Calculated properties

Compound; Symmetry; System; Functional; Remark; Result; lab value
Pd3AuSn2; P-3m1, no. 164; -; r2SCAN; -; formation energy per atom -0.39 eV/atom; -
V2Pt; Fmmm, no. 69; -; HSE06; -; "mean density of states in a window of roughly ±0.2 eV centred on E_F 0.796 states/eV per atom; average Fermi velocity 4.331 10⁵ m/s"; -
In6AlAs6Sb; R3m, no. 160; at 4 GPa; PBEsol; -; calculated bandgap energy 0.00 eV; -
B35 FeGe; -; +1.5% biaxial strain in the (10-10) plane; MACE-MPA-0 (machine-learned potential); -; lowest zone-centre optic mode frequency (negative when imaginary) 113.6 1/cm; -
HfGeO4; Pmmm, no. 47; -; PET-OMAD-S (machine-learned potential); without LO-TO splitting; highest-frequency Γ mode without LO–TO splitting 875 1/cm; -
CV2; P-3m1; +2.4% uniaxial strain along [11-20]; LDA; -; calculated bandgap energy 0.00 eV; unstrained VC0.5 (alloy, orthorhombic, Pbcn): band gap 0 eV (a metal, no gap)
Al5PAs3Sb; R3m, no. 160; -; r2SCAN0; -; calculated direct band gap 2.464 eV; -
Ca2SnO4; Cmce, no. 64; -; PBEsol; -; V/N 13.5 A^3/atom; Ca2SnO4 (Pbam): volume 13.02 Å³/atom (diffraction)
ZrAuAl5; P4/mmm, no. 123; -; PBEsol; -; "lowest zone-centre optic mode frequency (negative when imaginary) 92.66 1/cm; e-ph resistivity at 300 K (I ∥ ab) 41.97 uOhm cm; phonon-limited resistivity along the c axis at 300 K 41.44 uOhm cm; electron-phonon coupling parameter 0.742; electron mean free path at 300 K 4.517 nm"; -
L12 TiCo3; Pm-3m, no. 221; -1.2% biaxial strain in the (111) plane; PBEsol; -; V/N 10.9 A^3/atom; unstrained TiCo3 (Pm-3m): volume 11.80 Å³/atom (diffraction)
InAlN2; Pmc2_1, no. 26; -0.8% biaxial strain in the (010) plane; PBEsol; -; V/N 12.6 A^3/atom; -
Hg4MgS4Se; R3m, no. 160; -; PBEsol; -; lowest zone-centre optic mode frequency (negative when imaginary) 18.89 1/cm; -
MgLuZn; P-62m; -; HSE06; -; V/N 22.0 A^3/atom; -
BaPdAu2; R-3m, no. 166; -; LDA; -; V/N 24.1 A^3/atom; -
PInO3; Cmc2_1, no. 36; -; r2SCAN; -; static k value 10.7; -
PtSe2; R-3m; at 0.5 GPa; HSE06+D3(BJ); -; V/N 20.9 A^3/atom; PtSe2 (P-3m1) at ambient pressure: volume 20.18 Å³/atom (diffraction)
YAuSe2; R-3m, no. 166; on the lattice of YAuS2; evGW0@r2SCAN; -; calculated direct band gap 3.441 eV; -
A15 Ti3Pd; -; -; PBEsol; -; formation energy per atom -0.38 eV/atom; -
Ba2Mn2FeCoP4; C222, no. 21; -; PET-OMAD-S (machine-learned potential); -; lowest zone-centre optic mode frequency (negative when imaginary) 89.27 1/cm; -
HfTi2SiC4; P3m1; +0.8% biaxial strain in the (0001) plane; DD-RSH-CAM; -; calculated direct band gap 1.475 eV; -
SrCu3O4; Cmmm; -1.5% uniaxial strain along [010]; PBEsol+U; -; "mean density of states in a window of roughly ±0.2 eV centred on E_F 0.237 states/eV per atom; spin polarization P close to the Fermi level -41.94 %; max. atomic spin moment m_s 0.545 Bohr magnetons"; -
CsNa2SbSeS3; Cm; -; r2SCAN+SOC; -; formation energy per atom -1.01 eV/atom; -
BSi2As; I-42d, no. 122; +0.75% biaxial strain in the (001) plane; PBEsol; -; "ΔE vs. the undeformed cell 1.118 meV/atom; mean biaxial stress (tension positive) 1.594 GPa"; -
InPO4; I4_1/amd, no. 141; -; DD-RSH-CAM; -; calculated direct band gap 6.985 eV; -